DFT results

At the HSE06+BSE level, Al₃N₄Sc in P4̄3m shows a binding energy of the lowest direct exciton of 0.476 eV and a refractive index at 589 nm with excitons of 2.302.
According to DFT-r2SCAN, CsNa₂OSe₃Ta in Cm (at 2 GPa) has a hole mass (harmonic mean over directions) of 1.154 m_e.
At the PET-OMat-S (machine-learned potential) level, BiRbS₂ in R3m shows a formation energy of -0.76 eV/atom.
At the GW (G₀W₀@PBE) level, CdO₄Sc₂ in Fd3̄m (at 4 GPa) shows a calculated smallest direct gap of 4.404 eV.
According to rVV10, dicalcium nitride in R3̄m has a volume of 23.8 Å³/atom. When it is measured, the volume is 24.02 Å³/atom (298 K, diffraction).
At the DFT-r2SCAN level, BeGa₂Te₄ in I4̄ ((001)-plane biaxial strain: +2%) shows a mean electron effective mass of 0.47 m_e.
According to DFT-HSE06, AuBiCs₃Rb₂Sb in R3m has a lattice constant a of 6.435 Å, a lattice constant c of 30.22 Å, a density of 5.043 g/cm³ and a mean distance to the nearest neighbour of 3.413 Å.
According to DFT-HSE06, OScSn in P4/nmm has a calculated band gap of 0.00 eV.
According to PET-OMAD-S (machine-learned potential), Ca₃Ga₃Ge₂Pd in P6̄2m (remark: without LO-TO splitting) has a highest zone-center phonon frequency of 250 cm-1.
At the DFT-r2SCAN level, RuCo3GeSi3 in R3 (-3% biaxial strain in the (0001) plane, other dimensions held) shows a net magnetic moment of 0.14 μB/atom.
According to MN15, C14H16Cu2N8S4 in P-1 has a calculated band gap of 3.48 eV.
According to DFT-PBEsol, dititanium oxide in P4₂/mnm (at the lattice parameters of Zr₂O) has an elastic constant C33 of 68.43 GPa, an elastic constant C44 of 31.64 GPa, a Poisson's ratio (Hill average) of 0.154, a longitudinal speed of sound in a polycrystal of 4.320 km/s, a transverse speed of sound in a polycrystal of 2.762 km/s and an elastic Debye temperature of 361.7 K.
At the DFT-PBEsol level, Br₅K₂Na₃ in C2/m (remark: doubtful) shows a hole mass (harmonic mean over directions) of 1.250 m_e.
According to TPSS, L12 Cu₃Pd in Pm3̄m has a density of states within about 0.2 eV of the Fermi level of 0.383 states/eV per atom and a mean Fermi velocity of 6.910 10⁵ m/s.
At the SCAN0 level, Mg6SSeTe4 in P3m1 (+3.38% shear strain between [0001] and [11-20]) shows a calculated smallest direct gap of 3.622 eV.
According to DFT-PBEsol, FeNiPt₆ in P4/mmm (+2% (001) biaxial strain, out-of-plane dimension fixed) has a density of states within about 0.2 eV of the Fermi level of 1.193 states/eV per atom, a largest spin moment on one atom of 3.197 μB, an energy relative to the unstrained cell of 19.02 meV/atom and a mean in-plane stress, positive in tension of 10.24 GPa.